Simulation summary

| crystal | symmetry | case | method | remark | result | experiment |
|---|---|---|---|---|---|---|
| GaS2Se2Ta | Pm, no. 6 | - | r2SCAN+D3(BJ) | - | mean atomic volume 22.7 Å^3/atom | - |
| Fe7Ni | P-6m2, no. 187 | - | LAK | - | net spin moment 2.40 μB per atom | - |
| PtSe2 | - | sheet | DFT (PBE) | - | conduction band minimum below the vacuum level 4.35 eV | - |
| Nb2S5Se2TeW2 | Pm, no. 6 | applied [010]–[100] shear of +1.12% | DFT (PBE) | - | N(E) within ~0.4 eV of EF 0.339 states/eV per atom | - |
| MgO6Sn2Zn | R3, no. 146 | (0001)-plane biaxial strain: -1% | DFT (PBEsol) | - | mean atomic volume 11.3 Å^3/atom | - |
| β-GaS | - | (0001)-plane biaxial strain: -1.5% | PBE+D3(BJ) | - | mean atomic volume 21.1 Å^3/atom | unstrained GaS (P63/mmc): volume = 21.57 Å³/atom (diffraction) |
| ordered Ta0.5Nb0.5N | Pmm2, no. 25 | under 10 GPa pressure | revPBE | - | N(E) within ~0.2 eV of EF 0.057 states/eV per atom | - |
| Ba3HfTiO7 | I4mm | - | DFT (r2SCAN) | - | mean atomic volume 15.0 Å^3/atom | - |
| Y3Sc2GaN6 | Cm | - | SevenNet-0 (machine-learned potential) | - | K0 164 GPa | - |
| Co2Fe2N | P4/mmm, no. 123 | (001)-plane biaxial strain: +1.6% | DFT (PBEsol) | - | N(E) within ~0.2 eV of EF 0.920 states/eV per atom; spin polarization near EF -49.55 %; largest atomic spin magnetic moment 2.400 μ_B | - |
| GeScSbSe2Te2 | I-4m2 | +1.2% uniaxial strain along [001] | DFT (PBE) | - | mean atomic volume 28.8 Å^3/atom | - |
| wurtzite CdS | P63mc, no. 186 | under 4 GPa pressure | GW (G0W0@PBE) | - | calculated energy band gap 2.09 eV | CdS (greenockite, P63mc) at ambient pressure: band gap = 2.4 eV |
| Co5RuTaTi | Pmm2, no. 25 | (100)-plane biaxial strain: -1% | DFT (PBEsol) | - | mean atomic volume 11.6 Å^3/atom | - |
| Br2ClCsPb | P4/mmm, no. 123 | (110)-plane biaxial strain: +1% | DFT (PBE) | - | strain energy per atom 0.718 meV per atom; mean in-plane stress (negative in compression) 0.302 GPa | - |
| MgSe2Sr | R-3m, no. 166 | - | DFT (PBEsol) | - | CBM effective mass 0.40 mₑ | - |
| Co3NV | Pm-3m, no. 221 | (001)-plane biaxial strain: +1.5% | DFT (PBEsol) | - | net spin moment 0.95 μB per atom | - |
| Zn6S3Se2Te | P4/mmm | - | SevenNet-l3i5 (machine-learned potential) | - | enthalpy of formation -0.37 eV atom⁻¹ | - |
| NiPdSi2 | Pmn21, no. 31 | (100)-plane biaxial strain: +0.5% | SCAN | - | N(E) within ~0.2 eV of EF 0.257 states/eV per atom | - |
| AgAu | P-6m2, no. 187 | - | EAM (force field) | - | mean atomic volume 16.8 Å^3/atom | - |
| Au2S4W | P-42m, no. 111 | +1.5% uniaxial deformation along [110] | PBE+D3(BJ) | - | cell parameter a 5.729 angstrom; c 5.143 angstrom; crystallographic density Dx 6.948 g cm⁻³; ⟨dNN⟩ 2.328 angstrom; distance from tungsten to the closest atom in its first coordination shell 2.270 angstrom; distance from tungsten to the furthest atom in its first coordination sphere 2.271 angstrom | - |
| ordered Si0.5Sn0.5 | R3m, no. 160 | - | DFT (PBE) | - | N(E) within ~0.2 eV of EF 0.173 states/eV per atom | - |
| MnPSe3 | R-3 | - | hybrid DFT (HSE06) | - | calculated lowest direct bandgap 2.200 eV; largest atomic spin magnetic moment 4.452 μ_B | optical gap = 2.5 eV, ordered moment = 4.67 μB (for Mn, give or take 0.15, at 15 K, by neutron total scattering, on a powder) |
| La4O9Y2 | C2/m, no. 12 | under 5 GPa pressure | DFT (PBEsol) | - | CBM effective mass 1.17 mₑ | - |
| CoO | I-4m2, no. 119 | - | rigid-ion Morse (force field) | doubtful | mean atomic volume 12.0 Å^3/atom | CoO (Fm-3m): volume = 9.68 Å³/atom (diffraction) |
| ordered In0.6Al0.4P | I-4m2, no. 119 | (001)-plane biaxial strain: +2% | revPBE+D3 | - | calculated energy band gap 1.32 eV | In0.6Al0.4P (alloy, P63mc): band gap = 2.23 eV (nanostructure, 300 K, photoluminescence) |
| N3TiVW | Imm2, no. 44 | - | PET-OMat-S (machine-learned potential) | without LO-TO splitting | maximum zone-center phonon frequency (no LO-TO splitting) 592 cm^-1 | - |
| BiGeSbTe4 | I-4m2, no. 119 | under 2 GPa pressure | DFT (PBE) | - | volume change -4.513 % | - |
| Co4HfV4Zr | Cmmm, no. 65 | - | DFT (PBEsol) | - | enthalpy of formation 0.06 eV atom⁻¹ | - |
| KBe2BO3H2 | R32 | on the lattice of KBe2BO3F2 | HSE06@PBE | - | calculated lowest direct bandgap 6.204 eV | - |
| Ge2N4Si | Cc, no. 9 | (100)-plane biaxial strain: +1.5% | DFT-LDA | - | CBM effective mass 0.31 mₑ | - |
| 2H-GaSb | - | - | DFT-LDA | - | mean atomic volume 27.6 Å^3/atom | - |
| AlB5N6 | Amm2 | - | HSE03 | - | calculated lowest direct bandgap 4.124 eV | - |